First-principles data

According to DFT (r2SCAN), monoclinic NiCo₃Si₄ [#4] ((100)-plane biaxial strain: +3%) (remark: doubtful: the average over energy may be far from the value at the Fermi level itself, and can even change the other way) has an electronic density of states near the Fermi level (within about 0.4 eV) of 0.373 states/eV per atom.

According to rev-vdW-DF2, tetragonal MgGe₂O₃ [#99] has a calculated energy gap of 1.06 eV.

According to DFT (PBE), InAl2P2As [P3m1] has a volume of 23.5 Å^3/atom.

According to revPBE, HfZrN2 [P4/mmm] has an electronic density of states near the Fermi level (within about 0.2 eV) of 0.322 states/eV per atom, a ⟨v_F⟩ of 9.807 10⁵ m/s, a Voigt–Reuss–Hill shear modulus of 144.4 GPa, an aggregate Young's modulus Y (VRH) of 361.5 GPa, an elastic constant C11 of 428.8 GPa and an elastic constant C12 of 187.5 GPa.

According to DFT (PBE), monoclinic Al₆ZnSiN₈ [#6] ((010)-plane biaxial strain: -0.75%) has a static dielectric constant κ of 9.1.

At the PBE+D3(BJ) level, hexagonal SnSi₄C₇ [#174] shows a density of 3.298 g cm⁻³, a mean distance to the closest neighbouring atom of 1.690 Å, a cell parameter a of 5.304 Å, a lattice parameter c of 6.511 Å and a ⟨d⟩ from the Sn site to its 3 NNs of 2.105 Å.

At the revTPSS level, 6H-SiC [P63mc] (started as P63mc (form 2)) shows a volume of 10.3 Å^3/atom. Experimentally, it has a volume of 10.36 Å³/atom (6-layer polytype, diffraction).

At the DFT (PBEsol) level, α-quartz-type GaAsO4 [P3121] (-1.6% uniaxial strain along [11-20]) shows a volume of 13.7 Å^3/atom. When unstrained GaAsO4 (P3121) is measured, the volume is 13.61 Å³/atom (173 K, diffraction).

According to DFT (PBEsol), monoclinic ordered W₀.₇₅Mo₀.₂₅Si₂ [#12] (P = 8 GPa) has an electronic density of states near the Fermi level (within about 0.4 eV) of 0.117 states/eV per atom.

At the DFT (PBEsol) level, rhombohedral NiRuSi₄ [#166] shows an E_f of -0.41 eV per atom.

According to PBE+D3(BJ), tetragonal Al₃As₂Sb [#119] (uniaxial strain ∥ [001]: -1.5%) has a harmonic mean of the directional hole effective masses of 0.216 m_0.

At the MACE-MPA-0 (machine-learned potential) level, tetragonal WSiO₄ [#119] shows a volume of 11.6 Å^3/atom.

According to DFT (PBEsol), rhombohedral Mg₂Li₂CO [#160] has a softest optical mode frequency at q = 0 (negative if unstable) of 142.3 cm^-1.

At the DFT (PBEsol) level, TiSiC2 [R3m] (+1.2% uniaxial strain along [0001]) shows an avg. transverse strain ε_T of -0.255 %.

At the optB86b-vdW level, a two-dimensional crystal of WSe₂ (in-plane ε_xx = ε_yy = +4%) shows a softest optical mode frequency at q = 0 (negative if unstable) of 163.8 cm^-1.

According to DFT (PBE), RhCo [Pm-3m] has a volume of 13.1 Å^3/atom.

At the DFT (PBEsol) level, orthorhombic Cd₃TeS₂ [#36] (uniaxial strain ∥ [100]: +3.6%) shows a strain energy E_s of 4.659 meV/atom and a uniaxial stress (tension positive) of 1.552 GPa.

At the HSE06@PBE level, AlSbO4 [P3121] (at 1.5 GPa) shows a calculated energy gap of 4.43 eV.

According to DFT (PBE), cubic CuGeAs [#216] has a compression modulus of 82 GPa.

According to DFT (PBEsol), trigonal NaSbSeTe [#156] has an E_f of -0.32 eV per atom.

At the DFT (PBE) level, hexagonal CuAl₃S₃Te₂ [#189] (in the unit cell of Sc₃CuS₃Te₂) shows an electronic density of states near the Fermi level (within about 0.2 eV) of 0.248 states/eV per atom.

At the GFN1-xTB (tight binding) level, rhombohedral HfSi₂N₄ [#160] shows a volume of 10.1 Å^3/atom.

At the PET-OMat-S+D3(BJ) (machine-learned potential) level, rhombohedral MoSeTe [#160] ((0001)-plane biaxial strain: -1%) shows a volume of 21.6 Å^3/atom.

According to PBE+D3(BJ), β-GaS [#194] (+4.5% (0001) biaxial strain, out-of-plane dimension fixed) has a mean distance to the closest neighbouring atom of 2.392 Å, a d_min(Ga–first shell) of 2.392 Å and a longest Ga–neighbour distance in the first coordination sphere of 2.461 Å.